Calculated properties

## berndtite (SnS2) (P-3m1), (0001) biaxial strain, ε = +1%
PBE+D3(BJ) results
elastic constant C33: 28.76 GPa
elastic constant C44: 12.09 GPa
total energy per atom referenced to zero strain: 1.911 meV per atom
direction-averaged in-plane stress σip (positive for tension): 1.381 GPa
VRH Poisson's ratio: 0.228
experiment: unstrained SnS2 (2H (also labelled 1T), trigonal berndtite, P-3m1): C33 = 39 GPa (single crystal, 295 K, rho*v_L^2 from time-domain Brillouin scattering velocity)

## NbTaRuC (P-6m2)
DFT-PBEsol results
elastic constant C33: 493.2 GPa
elastic constant C44: 67.91 GPa
VRH Poisson's ratio: 0.336
isotropic aggregate VP: 5.802 km s⁻¹
polycrystalline transverse sound velocity: 2.881 km s⁻¹
Debye temperature from elastic constants: 404.1 K

## ZrNbCN (I41md)
DFT-PBEsol results
elastic constant C33: 588.1 GPa
elastic constant C44: 141.5 GPa
VRH Poisson's ratio: 0.235
isotropic aggregate VP: 8.305 km s⁻¹
polycrystalline transverse sound velocity: 4.887 km s⁻¹
Debye temperature from elastic constants: 714.9 K

## Ni3Cu3Sn2 (P-6m2)
DFT-r2SCAN results
elastic constant C33: 264.0 GPa
elastic constant C44: 58.99 GPa
VRH Poisson's ratio: 0.337
isotropic aggregate VP: 4.937 km s⁻¹
polycrystalline transverse sound velocity: 2.448 km s⁻¹
Debye temperature from elastic constants: 346.1 K

## CaCN2 (R-3m)
DFT-PBEsol results
elastic constant C33: 212.8 GPa
elastic constant C44: 6.92 GPa
VRH Poisson's ratio: 0.378

## TiWAl6 (P4/mmm)
DFT-r2SCAN results
elastic constant C33: 288.2 GPa
elastic constant C44: 113.5 GPa
VRH Poisson's ratio: 0.191
isotropic aggregate VP: 7.177 km s⁻¹
polycrystalline transverse sound velocity: 4.434 km s⁻¹
Debye temperature from elastic constants: 588.4 K

## rutile GeO2 (P42/mnm), -0.75% biaxial strain in the (001) plane
DFT-PBEsol results
elastic constant C33: 531.0 GPa
elastic constant C44: 146.1 GPa
total energy per atom referenced to zero strain: 1.281 meV per atom
direction-averaged in-plane stress σip (positive for tension): -2.806 GPa
VRH Poisson's ratio: 0.268
isotropic aggregate VP: 8.252 km s⁻¹
experiment: unstrained GeO2 (P42/mnm): C44 = 161.5 GPa (single crystal, ultrasonics); unstrained GeO2 (rutile structure, P42/mnm): C33 = 599.4 GPa (298 K); unstrained GeO2 (rutile, P42/mnm): longitudinal speed of sound = 8.56 km/s (298 K); unstrained GeO2 (tetragonal, P42/mnm): Poisson's ratio = 0.26 (isotropic average)

## InAl3As4 (R3m)
DFT-PBEsol results
elastic constant C33: 131.1 GPa
elastic constant C44: 30.99 GPa
VRH Poisson's ratio: 0.277
empirically predicted hardness HV: 5.348 GPa
isotropic aggregate VP: 5.192 km s⁻¹
polycrystalline transverse sound velocity: 2.885 km s⁻¹

## GaBAs2 (P-4m2)
DFT-PBEsol results
elastic constant C33: 180.2 GPa
elastic constant C44: 80.75 GPa
VRH Poisson's ratio: 0.216
empirically predicted hardness HV: 10.16 GPa
isotropic aggregate VP: 5.886 km s⁻¹
polycrystalline transverse sound velocity: 3.541 km s⁻¹

## ScInN2 (P3m1), (0001) biaxial strain, ε = +2.4%
DFT-PBEsol results
elastic constant C33: 85.77 GPa
elastic constant C44: 61.90 GPa
total energy per atom referenced to zero strain: 9.101 meV per atom
direction-averaged in-plane stress σip (positive for tension): 3.724 GPa
VRH Poisson's ratio: 0.345
isotropic aggregate VP: 5.347 km s⁻¹

## cooperite (PtS)
DFT-PBEsol results
elastic constant C33: 326.7 GPa
elastic constant C44: 28.35 GPa
VRH Poisson's ratio: 0.395
isotropic aggregate VP: 4.340 km s⁻¹
polycrystalline transverse sound velocity: 1.809 km s⁻¹
Debye temperature from elastic constants: 231.2 K

## SiGe (P-6m2)
DFT-PBEsol results
elastic constant C33: 189.8 GPa
elastic constant C44: 43.89 GPa
VRH Poisson's ratio: 0.220
empirically predicted hardness HV: 8.496 GPa
isotropic aggregate VP: 6.303 km s⁻¹
polycrystalline transverse sound velocity: 3.778 km s⁻¹